DFT results

zirconia (space group P4_2/nmc) / B3LYP / calculated lowest direct bandgap: 6.055 eV; vs experiment: ZrO2 (tetragonal, P42/nmc): smallest direct gap = 5.87 eV (film, nanostructure, 5 nm layers in Al2O3 nanolaminate, Al2O3 absorption subtracted, optical transmission and reflection)
Al3PAsSb (space group P3m1), in the unit cell of Ga3PAsSb / HSE / calculated lowest direct bandgap: 1.282 eV
NaLiSO (space group P3m1) / GGA-PBE / calculated lowest direct bandgap: 0.301 eV
matlockite PbFCl, under uniaxial strain of -1.5% in the [001] direction / LDA / calculated lowest direct bandgap: 3.253 eV; vs experiment: unstrained PbFCl (P4/nmm): band gap = 5.2 eV (single crystal, reflection spectroscopy)
PbGe2C3 (space group P3m1) / HSE (remark: doubtful: the pseudopotential, basis or grid may have caused an error) / calculated lowest direct bandgap: 2.379 eV
LaYAl2O6 (space group R32), under biaxial strain of +2.4% in the (0001) plane / GW (G0W0 from PBE) / calculated lowest direct bandgap: 6.788 eV
Lu2TaNbO8 (space group P2), under biaxial strain of +2.4% in the (010) plane / r²SCAN / calculated lowest direct bandgap: 3.996 eV
gallium arsenide, +1.5% biaxial (110) strain at constant perpendicular cell length / LDA (remark: doubtful: the gap is so narrow that the bands may be crossed or inverted) / calculated lowest direct bandgap: 0.135 eV; vs experiment: unstrained GaAs (zincblende, F-43m): band gap = 1.42 eV (298 K)
Ruddlesden-Popper Sr2SnO4 (space group I4/mmm) / GW (G0W0 from PBE) / calculated lowest direct bandgap: 4.557 eV; vs experiment: Sr2SnO4 (Cmce): optical gap = 4.6 eV (roughly, at an unstated temperature, by optical absorption)
Y3InN4 (space group C2/m) / GGA-PBEsol / calculated lowest direct bandgap: 1.366 eV
3C-SiC (space group F-43m) / LDA / calculated lowest direct bandgap: 4.506 eV; vs experiment: smallest direct gap = 6.0 eV (3C, 298 K)
K6ZnSe4 (space group P63mc) / HSE06@PBE / calculated lowest direct bandgap: 2.545 eV
ScGa2AlN4 (space group P-42m), -1% biaxial strain in the (001) plane / GGA-PBE / calculated lowest direct bandgap: 3.087 eV
HfGeTiO6 (space group Imm2) / r²SCAN / calculated lowest direct bandgap: 1.158 eV
Hf2IrAgSn2 (space group R3m), under uniaxial strain of +0.8% in the [1-100] direction / GGA-PBE / calculated lowest direct bandgap: 1.241 eV
half-Heusler TiNiSi, under uniaxial strain of -0.8% in the [111] direction / GW (G0W0 from PBE) / calculated lowest direct bandgap: 2.015 eV
Cd2SSe (space group P3m1), under 1 GPa / HSE06@PBE / calculated lowest direct bandgap: 1.651 eV
Ce3SnO8 (space group P4/mmm) / r2SCAN0 / calculated lowest direct bandgap: 3.681 eV
Li4AsH (space group I4_1/a) / GGA-PBE / calculated lowest direct bandgap: 1.413 eV
Pb2MgS2Se (space group P-3m1) / rev-vdW-DF2 / calculated lowest direct bandgap: 0.894 eV
Al5InSb6 (space group P31m), -1% biaxial strain in the (0001) plane / HSE06@PBE / calculated lowest direct bandgap: 1.653 eV
MgS2 (space group R-3m), +3% shear strain between [0001] and [1-100] / HSE06@PBE / calculated lowest direct bandgap: 2.146 eV
Sc3AlN4 (space group R-3m), under uniaxial strain of -0.8% in the [0001] direction / GGA-PBEsol (remark: doubtful: the gap is so narrow that the bands may be crossed or inverted) / calculated lowest direct bandgap: 1.060 eV
M-YTaO4 (space group C2/c) / HSE06+D3(BJ) / calculated lowest direct bandgap: 5.858 eV; vs experiment: optical gap = 5.0 eV (single crystal, absorption edge from Tauc plots of polarized transmittance)